orthorhombic CsPbBr3 in Pnma / HSE06 hybrid DFT / calculated band gap: 2.73 eV
Cs2Hg3S4 in Ibam / vdW-DF-cx / volume: 28.8 Å³ per atom [experimental value: volume 29.19 Å³/atom (293 K, diffraction)]
CsIO3 in R3m / revPBE / volume: 25.6 Å³ per atom [experimental value: volume 20.37 Å³/atom (296 K, diffraction)]
CsMnBr3 in P63/mmc / SCAN / elastic constant C33: 42.1 GPa / elastic constant C44: 3.1 GPa / elastic constant C66: 9.7 GPa [experimental value: C33 39.3 GPa (single crystal, 298 K, ultrasonic phase comparison), C44 2.9 GPa (single crystal, 298 K, ultrasonic phase comparison)]
CeNi2Al3 in P6/mmm / r2SCAN meta-GGA / energy of formation: -0.61 eV per atom
CaZn2N2 in P-3m1 / vdW-DF2 / lattice constant a: 3.536 Å / lattice constant c: 6.210 Å [experimental value: a = 3.464, c = 6.01 Å (powder X-ray diffraction)]
filled skutterudite PrFe4P12 / OFR2 / lattice constant a: 7.788 Å [experimental value: a = 7.815 Å (X-ray diffraction)]
CeSn3 in Pm-3m / DFT (PBE) / elastic constant C33: 88.5 GPa / elastic constant C44: 42.2 GPa / elastic constant C66: 42.2 GPa